Simulation summary

crystal	space group	method	volume [Å³/atom]	lab value
MnPd6Bi	P4/mmm	r²SCAN	16	-
intermetallic AgGa3Al	Pmma, orthorhombic	r²SCAN	18	-
intermetallic NdGa6	P4/nbm, tetragonal	r²SCAN	20	-
EuZn	Pm-3m	r²SCAN	26	volume = 27.61 Å³/atom (diffraction)
Ca8As5At	I-4, tetragonal	r2SCAN+rVV10	26	-
intermetallic ZrTi3In3	P63/m, hexagonal	r²SCAN	20	-
GdSeBr	Pmmn, orthorhombic	r2SCAN+rVV10	31	-
LaNiN3 (lanthanum nickel nitride)	Cmmm, orthorhombic	r²SCAN	13	-
C26H20B2F8N8Pd	P-1, triclinic	r2SCAN+rVV10	10	-
GaCr2V2Se8 (gallium chromium vanadium selenide)	Imm2, orthorhombic	r²SCAN	21	-
KTl2UTe4 (potassium thallium uranium telluride)	P2/m, monoclinic	r2SCAN+rVV10	36	-
Na2MnS3	C2/m	r²SCAN	19	-
intermetallic La3Ru2Ga4	C2/m, monoclinic	r²SCAN	22	-
K2RhO3	P63/mcm	r²SCAN	14	-
C10H8O2	P-1, triclinic	r2SCAN+rVV10	9	volume = 9.95 Å³/atom (296 K, diffraction)
MnRh2Al3	P4/mmm	r²SCAN	13	-
intermetallic ScAu2Zn3	P6/mmm, hexagonal	r²SCAN	17	-
In8As	I4/mmm	r²SCAN	26	-
Ce3Y5N8 (cerium yttrium nitride)	R-3m, rhombohedral	r²SCAN	15	-
YAu	Cmcm	r²SCAN	24	YAu (Pm-3m): volume = 22.54 Å³/atom (diffraction)
Y8P4Se3	C2/m, monoclinic	r²SCAN	24	-
LaFeGa2	Cmcm	r²SCAN	20	-
C14 MoBe2	-	r²SCAN	10	-
K2SiH2F4	C2/m	r²SCAN	13	-
MgPuBr4 (magnesium plutonium bromide)	P2/m, monoclinic	r2SCAN+rVV10	30	-
intermetallic Zr2TaRh	P4/mmm, tetragonal	r²SCAN	19	-
AgPb2PuO6 (silver lead plutonium oxide)	R3, rhombohedral	r2SCAN+U	15	-
Cu3Mn2O8	P-1	r2SCAN+U	12	-
intermetallic Fe2Ni3Rh4	C2/m, monoclinic	r²SCAN	13	-
Cu10Si3 (copper silicide)	P63/m, hexagonal	r²SCAN	12	-
Na4ZnFeO6 (sodium zinc iron oxide)	C2, monoclinic	r2SCAN+U	11	-
intermetallic Sc2MgPd5	Pbam, orthorhombic	r²SCAN	16	-